{"formula": "B1 barium selenide", "case": "at p = 6 GPa", "xc": "DFT (PBEsol)", "remark": "without LO-TO splitting", "maximum zone-center phonon frequency (no LO-TO splitting) [cm⁻¹]": 134, "experimental value": "BaSe (Fm-3m) at ambient pressure: highest zone-centre phonon 100 cm⁻¹ (infrared reflection TO mode)"}
{"formula": "B2 AlIr", "sg": "Pm3̄m", "xc": "rev-vdW-DF2", "remark": "doubtful", "density of states within about 0.2 eV of the Fermi energy [states/eV per atom]": 0.285}
{"formula": "rock-salt BaS", "sg": "Fm-3m", "case": "-1.6% biaxial strain in the (110) plane", "xc": "vdW-DF-cx", "E_strain [meV atom⁻¹]": 4.652, "average in-plane stress (tensile positive) [GPa]": -1.467}
{"formula": "stishovite (silica)", "case": "-2% [110] uniaxial strain", "xc": "DFT (PBEsol)", "lowest q = 0 optical phonon frequency ν_opt (minus sign if imaginary) [cm⁻¹]": 212.8, "direction-averaged lattice contribution to the thermal conductivity at 300 K [W/(m·K)]": 91.45, "phonon thermal conductivity κ_ph in the plane normal to c at 300 K [W/(m·K)]": 75.94, "c-axis lattice thermal conductivity at 300 K [W/(m·K)]": 122.5, "average κ_L at 300 K (isotopically pure) [W/(m·K)]": 93.62, "experimental value": "unstrained SiO2 (P42/mnm): thermal conductivity 80 W/(m K) (single crystal, 295 K, time-domain thermoreflectance)"}
{"formula": "L12 Pd₃Ti", "xc": "r2SCAN meta-GGA", "average volume per atom [A^3/atom]": 14.7, "experimental value": "volume 13.94 Å³/atom (diffraction)"}
{"formula": "SiSn", "sg": "P6̄m2", "xc": "DFT (PBEsol)", "elastic stiffness coefficient c44 [GPa]": 27.37, "isotropic Poisson ratio (VRH)": 0.249, "H_V (empirical estimate) [GPa]": 5.609, "polycrystalline longitudinal elastic wave velocity v_l [km/s]": 4.948, "transverse wave speed c_T in a polycrystalline solid [km/s]": 2.860, "Debye temperature from elastic constants [K]": 315.7}
{"formula": "CaMg2Sb2", "sg": "P-3m1", "case": "-0.5% biaxial strain in the (0001) plane", "xc": "DFT (PBEsol)", "average volume per atom [A^3/atom]": 27.7, "experimental value": "unstrained CaMg2Sb2 (P-3m1): volume 28.51 Å³/atom (diffraction)"}
{"formula": "MgHg2Te3", "sg": "P3m1", "xc": "DFT-LDA", "bulk modulus K [GPa]": 44}
{"formula": "ZrC (zirconium carbide)", "sg": "Fm3̄m", "case": "in the unit cell of TaC", "xc": "r2SCAN meta-GGA", "intrinsic resistivity at 300 K [μΩ·cm]": 8.4, "experimental value": "unstrained ZrC (fcc, Fm-3m): resistivity 63.4 μΩ cm"}
{"formula": "α-Ta2C", "sg": "P-3m1", "case": "at 6 GPa", "xc": "DFT (PBEsol)", "ΔV/V [%]": -2.078}
{"formula": "calcite CaCO3", "sg": "R-3c", "case": "+0.8% biaxial strain in the (0001) plane", "xc": "PW91", "calculated energy gap [eV]": 5.00}
{"formula": "intermetallic CoAgAl₂", "sg": "Fm3̄m", "xc": "PET-OMat-S (machine-learned potential)", "lowest q = 0 optical phonon frequency ν_opt (minus sign if imaginary) [cm⁻¹]": 123.3}
{"formula": "SnSi7", "sg": "I-42m", "xc": "SevenNet-0 (machine-learned potential)", "average volume per atom [A^3/atom]": 21.8}
{"formula": "intermetallic ScNiBi", "sg": "F4̄3m", "case": "in the unit cell of YNiBi", "xc": "HSE06 hybrid DFT", "calculated lowest direct bandgap [eV]": 0.942, "largest single-site spin moment (m_max) [Bohr magnetons]": 0.000}
{"formula": "antifluorite lithium telluride", "sg": "Fm3̄m", "xc": "PBE0", "calculated lowest direct bandgap [eV]": 4.693}
{"formula": "zinc-blende aluminum phosphide", "sg": "F4̄3m", "case": "uniaxial strain ∥ [001]: +2.4%, transverse dimensions constant", "xc": "HSE06@PBE", "calculated energy gap [eV]": 2.26, "experimental value": "unstrained AlP (F-43m): band gap 2.5 eV (300 K)"}
{"formula": "calcium cadmium phosphide (CaCd₂P₂)", "sg": "C2/m", "xc": "HSE06@PBE", "calculated energy gap [eV]": 1.67, "experimental value": "CaCd2P2 (P-3m1): band gap 1.58 eV (powder, photoluminescence)"}
{"formula": "α-diplatinum silicide", "case": "(001)-plane biaxial strain: +1%", "xc": "DFT (PBEsol)", "ε_⊥ (normal to the (001) plane) [%]": -1.204}
{"formula": "alpha-germanium telluride", "case": "at p = 4.5 GPa", "xc": "PET-OMAD-S (machine-learned potential)", "remark": "doubtful", "elastic stiffness coefficient c44 [GPa]": 67.07, "isotropic Poisson ratio (VRH)": 0.304, "polycrystalline longitudinal elastic wave velocity v_l [km/s]": 4.169, "transverse wave speed c_T in a polycrystalline solid [km/s]": 2.210, "Debye temperature from elastic constants [K]": 255.5, "experimental value": "GeTe (R3m) at ambient pressure: Poisson's ratio 0.27 (resonant ultrasound spectroscopy at room temperature), longitudinal speed of sound 3.3 km/s (polycrystal, resonant ultrasound spectroscopy), transverse speed of sound 1.74 km/s (polycrystal, 300 K, resonant ultrasound), Debye temperature 166 K (calorimetric, from liquid-helium-range heat capacity)"}
{"formula": "cadmium zinc sulfide (CdZnS₂)", "sg": "P4̄m2", "case": "(001)-plane biaxial strain: +1.2%", "xc": "RPBE", "E_strain [meV atom⁻¹]": 1.247, "average in-plane stress (tensile positive) [GPa]": 0.730}
{"formula": "Ta", "sg": "Im-3m", "case": "+3% biaxial strain in the (001) plane, other dimensions held", "xc": "DFT (PBEsol)", "basal-plane resistivity scaling figure of merit (ρ_0λ) [10⁻¹⁶ Ω m²]": 4.495, "(ρλ)_c [10⁻¹⁶ Ω m²]": 4.180, "E_strain [meV atom⁻¹]": 41.33, "average in-plane stress (tensile positive) [GPa]": 11.75}
{"formula": "rock-salt TaC", "sg": "Fm-3m", "xc": "DFT (PBEsol)", "average volume per atom [A^3/atom]": 11.0, "experimental value": "volume 11.04 Å³/atom (diffraction)"}
{"formula": "α-zirconium", "sg": "P6₃/mmc", "case": "-1.2% [112̄0] uniaxial strain", "xc": "DFT (PBEsol)", "density of states within about 0.2 eV of the Fermi energy [states/eV per atom]": 1.036, "ħω_p (directional average) [eV]": 4.190, "direction-averaged ρλ [10⁻¹⁶ Ω m²]": 12.22, "E_strain [meV atom⁻¹]": 0.951, "longitudinal stress in uniaxial tension (+) or compression (−) [GPa]": -1.143}
{"formula": "L12 SnPt₃", "xc": "DFT (PBEsol)", "average volume per atom [A^3/atom]": 16.1, "experimental value": "volume 16.00 Å³/atom (diffraction)"}